Compound; Space group; System; Functional; V/N [Å³ per atom]; measured
Sc2TaCo; Imm2; -; r²SCAN+rVV10; 18.0; -
scheelite-type CaMoO4; -; under 6 GPa pressure; PET-OMat-S (machine-learned potential); 12.5; CaMoO4 (I41/a) at ambient pressure: volume = 12.99 Å³/atom (298 K, diffraction)
UNi2; Cmcm; -; SevenNet-0 (machine-learned potential); 15.2; UNi2 (P63/mmc): volume = 14.69 Å³/atom (diffraction)
Cs2CdPH; P21/m; -; r²SCAN; 33.3; -